## SnPt2S2Se4 (P3m1)
r2SCAN+D3(BJ) results
enthalpy of formation: -0.46 eV/atom

## VF3Cl (Pm-3m)
LAK results
enthalpy of formation: -2.33 eV/atom

## Ge3N (Cmmm)
LAK results
remark: doubtful: it includes the strain energy of another functional's geometry
enthalpy of formation: 0.49 eV/atom

## In2Ni3 (P-3m1, no. 164)
DFT (LDA) results
remark: doubtful: it includes the strain energy of another functional's geometry
enthalpy of formation: -0.04 eV/atom

## Al3Pu (Pm-3m, no. 221)
DFT-r2SCAN results
remark: not the ground state; doubtful
enthalpy of formation: -0.34 eV/atom
experimental value: Al3Pu (9-layer polytype, R-3m): formation enthalpy -180.7 kJ/mol (solution calorimetry)

## GaLiSTe (Cc, no. 9)
LAK results
remark: doubtful: it includes the strain energy of another functional's geometry
enthalpy of formation: -0.98 eV/atom

## Nb4InGaC2 (P-6m2)
DFT-PBEsol results
enthalpy of formation: -0.58 eV/atom

## MoHf2SiC4 (P3m1, no. 156), P3m1 chemical order, 30% hetero-pairs
DFT-HSE06 results
remark: doubtful: it includes the strain energy of another functional's geometry
enthalpy of formation: 0.04 eV/atom

## ordered Mg0.25Cd0.25Zn0.5Te (Amm2, no. 38)
LAK results
remark: doubtful: it includes the strain energy of another functional's geometry
enthalpy of formation: -0.68 eV/atom

## Ni4WHf2Ge4 (Immm, no. 71)
MACE-MPA-0 (machine-learned potential) results
enthalpy of formation: -0.41 eV/atom

## NbRuCoGa (F-43m)
DFT-PBEsol results
enthalpy of formation: -0.35 eV/atom

## C8H7NO2 (P21, no. 4)
DFT-r2SCAN results
remark: doubtful: it includes the strain energy of another functional's geometry
enthalpy of formation: -0.27 eV/atom

## MoVPtTe6 (Cm, no. 8)
DFT-HSE06 results
remark: doubtful: it includes the strain energy of another functional's geometry
enthalpy of formation: -0.40 eV/atom

## SnInO3 (P-31m, no. 162)
AM05 results
remark: doubtful: it includes the strain energy of another functional's geometry
enthalpy of formation: -1.35 eV/atom

## Ta4V2C3N3 (P3m1, no. 156)
r2SCAN+rVV10 results
enthalpy of formation: -0.82 eV/atom

## ZnGa2GeO6 (P-6m2)
rev-vdW-DF2 results
enthalpy of formation: -1.64 eV/atom

## PbS2 (I4/mcm, no. 140)
DFT-PBEsol results
enthalpy of formation: -0.35 eV/atom

## C16H8N2 (P-1)
HSE06+D3(BJ) results
remark: doubtful: the cell isn't fully relaxed
enthalpy of formation: 0.10 eV/atom

## IrGe2 (C2/m)
DFT-PBEsol results
enthalpy of formation: -0.29 eV/atom

## ordered Cs0.25Rb0.25K0.5Cl (P2/m, no. 10)
rSCAN results
enthalpy of formation: -2.17 eV/atom

## HfSnK2Se4 (P-1, no. 2)
PET-OMat-S (machine-learned potential) results
enthalpy of formation: -0.98 eV/atom

## Sn4CuPdNi2 (P-3m1, no. 164)
DFT-PBEsol results
enthalpy of formation: -0.30 eV/atom

## La3Zn2N3P2 (I4/mmm)
DFT-HSE06 results
enthalpy of formation: -0.86 eV/atom

## KZnInCl6 (P312)
optPBE-vdW results
enthalpy of formation: -1.52 eV/atom